r2SCAN+rVV10 predicts that Gd(C6H4O3N)(SO4)·2H2O in P-1 has an atomic volume of 10.6 Å3/atom. Measurements on Gd(C6H4O3N)(SO4)·2H2O (P-1) find a volume of 11.00 Å³/atom (293 K, diffraction).
r2SCAN meta-GGA gives ErCo3Ga2 in P6/mmm a calculated density of 9.20 g/cm³, a formation energy ΔEcp relative to the most competing phases of 34 meV/atom and a total DOS at the Fermi energy of 0.54 per eV per atom.
r2SCAN meta-GGA gives LuGa(BO3)2 in R-3 a calculated band gap of 5.64 eV.
r2SCAN+rVV10 gives a (40-1) slab of antimony monoiodide in C2/m a surface energy σ of 0.16 J/m2.
r2SCAN+DMFT at 600 K, paramagnetic predicts that Gd3CuO6 in P-1 has a DMFT long-time local moment along one axis in the paramagnetic state, maximum over sites of 0.00 μ_B.
G0W0 with the Bethe-Salpeter equation (from r2SCAN) gives orthorhombic strontium hafnate in Pnma a calculated optical gap E_opt from G_0W_0 plus the Bethe-Salpeter equation of 6.00 eV, a G0W0-BSE energy of the first direct exciton of 6.04 eV and a calculated exciton binding energy included in the optical gap of 0.54 eV. In the lab, SrHfO3 (Pnma) shows a band gap of 6.1 eV (film, spectroscopic ellipsometry).
diffusion Monte Carlo on cohesion (with LDA's fixed nodes) gives Ba2H3Br in P-3m1 an atomisation energy per atom calculated with diffusion QMC of 3.32 eV per atom.
r2SCAN meta-GGA predicts that Co5Ni in P-62m has a maximum local magnetic moment of 1.91 μ_B, a μ_0M_s of 1.74 T, an abs(P(EF)) of 69 % and an energy of the lowest non-ferromagnetic order relative to the ferromagnetic state of 145 meV per magnetic atom.
r2SCAN meta-GGA gives a (101) slab of titanium diantimonide in I4/mcm a surface energy σ of 0.94 J/m2.
r2SCAN+rVV10 gives a (100) slab of LiMgAuSn in F-43m a surface energy σ of 0.75 J/m2.
r2SCAN+U gives NaCu(SO4)F in C2/c a calculated density of 3.61 g/cm³ and a formation energy ΔEcp relative to the most competing phases of -10 meV/atom.
r2SCAN meta-GGA gives Pr2SnSi2Se8 in Cc a bulk modulus B of 33 GPa.
HSE06 hybrid DFT gives CuSbS in Pnma a calculated Eg (direct) of 0.79 eV, a calculated band gap with SOC of 0.66 eV, a calculated density of 5.26 g/cm³ and a formation energy ΔEcp relative to the most competing phases of 13 meV/atom.
r2SCAN+U predicts that LiVF5 in C2/c has a calculated density of 2.96 g/cm³ and a formation energy ΔEcp relative to the most competing phases of 14 meV/atom.
AFQMC on the volume (with the RPA's size correction) gives Y2SeS2 in Immm a bulk modulus from auxiliary-field quantum Monte Carlo of 52.7 GPa, an AFQMC equilibrium volume of 27.22 Å3/atom and a relative AFQMC correction to the equilibrium volume of -1.6 %.
r2SCAN meta-GGA gives a (21-30) slab of TbPt3Zn2 in P6_3/mmc a workfunction of 4.24 eV.
r2SCAN meta-GGA gives HfCuSi2 in P4/nmm an atomic volume of 15.1 Å3/atom.
r2SCAN meta-GGA gives a (10-12) slab of Sr2Mg(CO3)3 in P31c a surface energy σ of 0.67 J/m2.
r2SCAN meta-GGA predicts that Co13Pd3 in Amm2 has a formation energy of 0.07 eV per atom.
r2SCAN+rVV10 gives KSrPS4 in Pnma a formation energy of -1.37 eV per atom.
r2SCAN meta-GGA gives Sr6Ni in Cmcm a calculated density of 2.89 g/cm³, a cohesive energy (E_coh) of 2.20 eV per atom and a total DOS at the Fermi energy of 0.46 per eV per atom.
r2SCAN meta-GGA predicts that a (101) slab of SmRhGe3 in I4mm has a surface energy σ of 1.11 J/m2.
r2SCAN+rVV10 gives Na3Ca3AlAs4 in P6_3mc a bulk modulus B of 42 GPa.
r2SCAN meta-GGA gives yttrium disulfide in P2_1/c a calculated density of 4.19 g/cm³, a formation energy ΔEcp relative to the most competing phases of 17 meV/atom and a cohesive energy (E_coh) of 5.33 eV per atom. In the lab, YS2 (phase not stated) shows a density of 4.35 g/cm³ (x-ray).
diffusion Monte Carlo on cohesion (with LDA's fixed nodes, against r2SCAN+rVV10) predicts that silicon has a change in cohesive energy on going from DFT to diffusion QMC of -0.18 eV per atom.
r2SCAN+rVV10 predicts that Cu2CdSnTeSe3 in Cm has a bulk modulus B of 60 GPa.
HSE06 hybrid DFT gives Ag2HgSiSeS3 in Cm a magnetization M of 0.00 μB/atom.
r2SCAN meta-GGA gives LaNi2GaGe in P4/nmm (NM calculation) a formation energy of -0.66 eV per atom.
r2SCAN meta-GGA gives WMn2B4 in Immm a formation energy of -0.39 eV per atom.
r2SCAN meta-GGA gives a (0001) slab of CoAs2O6 in P-31m a surface energy σ of 0.89 J/m2.
r2SCAN meta-GGA gives Hf3CoN in Cmcm (remark: the magnetic order is undecided) a maximum local magnetic moment of 0.98 μ_B, a μ_0M_s of 0.11 T, an abs(P(EF)) of 8 % and an energy of the lowest non-ferromagnetic order relative to the ferromagnetic state of 4 meV per magnetic atom.
r2SCAN+rVV10 gives a (110) slab of Ag2HgSnSe2S2 in C2 a surface energy σ of 0.42 J/m2.